When a (311) slab of TaRuB (tantalum ruthenium boride) (Pmma) is calculated with the study of adsorption in BEEF-vdW (on RPBE's structures), the σ_BEEF-vdW(ΔE_ads(H)) is 0.07 eV.
When BaGe7P12 (R-3) is calculated with HSE, the computed E_g is 1.65 eV. As measured, it has a band gap of 1.6 eV (powder, diffuse reflectance).
When CaAg2 (Imma) is calculated with r²SCAN, the magnetic moment per atom is 0.00 μB/atom.
We ran the study of doping limits (r²SCAN, against HSE06's band edges) on RhAs2 (rhodium arsenide) (P2_1/c) and found that its upper limit of the Fermi level under n-type doping, measured down from the CBM is -0.89 eV and its E_F − E_V at the p-type doping limit is -0.95 eV.
We ran HSE on In4Se5S (C2/m) and found that its computed E_g is 0.28 eV.
We ran HSE on La2Te2S (Cmc2_1) and found that its computed lowest direct bandgap is 1.85 eV and its bandgap calculated with spin–orbit coupling (SOC) is 1.65 eV.
When Ba3SrTi4O12 (I4mm) is calculated with G₀W₀@r²SCAN, the computed E_g^G₀W₀ is 3.56 eV.
When a (21-30) slab of Hf5Al3N (hafnium aluminum nitride) (P6_3/mcm) is calculated with r²SCAN, the surface energy σ is 2.16 J/m^2.
When the neutral point defect V_Ca in brownmillerite Al2Ca2O5 (Ca-rich) is calculated with r²SCAN, the E_form is 8.65 eV.
We ran r²SCAN+rVV10 on Y2CI2 (P-3m1) and found that its V/N is 27.0 A^3/atom.
We ran r²SCAN on Gd2CoSn6 intermetallic (Cmmm) and found that its maximum local magnetic moment is 7.16 μB, its spontaneous magnetization is 0.00 T, its modulus of the electron spin polarization P(E_F) is 0.00 % and its magnetic energy difference ΔE = E_other − E_FM (lowest-energy other order) is -9 meV per magnetic atom.
When the (0001) surface of Sr2CuO2Cl (R-3m) is calculated with r²SCAN+rVV10 (remark: may be polar), the surface energy σ is 1.58 J/m^2.
When Pb5Bi2S8 (lead bismuth sulfide) (P-3m1) is calculated with r²SCAN+rVV10, the V/N is 26.1 A^3/atom.
We ran HSE on Tb3GaS2 (Immm) and found that its formation energy per atom is -1.72 eV atom⁻¹.
We ran HSE06+D3 on Hg3BeTe4 (mercury beryllium telluride) (I-42m) and found that its magnetic moment per atom is 0.00 μB/atom.
When Ga4Al2O9 (gallium aluminum oxide) (C2/m) is calculated with r²SCAN, the formation energy per atom is -2.48 eV atom⁻¹.
When orthorhombic PdSe2 (Pbca) is calculated with r²SCAN+rVV10, the formation energy per atom is -0.31 eV atom⁻¹.
When Ba3SbP (P2_1/c) (start: r²SCAN) is calculated with G₀W₀@r²SCAN, the lowest direct r2SCAN+G0W0 bandgap is 1.43 eV and the ΔE_g (direct minus fundamental, G0W0 from r²SCAN) is 0.03 eV.
When a (120) slab of AsN9 (P2_1/c) is calculated with r²SCAN+rVV10, the surface energy σ is 0.19 J/m^2.
When La12Ni6Ag intermetallic (Im-3) is calculated with r²SCAN, the modulus of rigidity is 12 GPa and the Young's modulus E is 32 GPa.
When SnHgCu2Te3Se (Cm) is calculated with HSE, the computed lowest direct bandgap is 0.34 eV and the bandgap calculated with spin–orbit coupling (SOC) is 0.11 eV.
We ran r²SCAN on Cu2SiSe3 (Cc) and found that its formation energy per atom is -0.35 eV atom⁻¹.
When ScCu5Ga7 intermetallic (Imm2) is calculated with r²SCAN, the crystal density is 7.57 g/cm^3, the energy relative to competing phases is 31 meV atom⁻¹, the cohesion energy is 3.57 eV atom⁻¹ and the density of states at the Fermi energy is 0.24 per eV per atom.
When GeAs2Se4 (R-3m) is calculated with HSE, the computed lowest direct bandgap is 0.89 eV.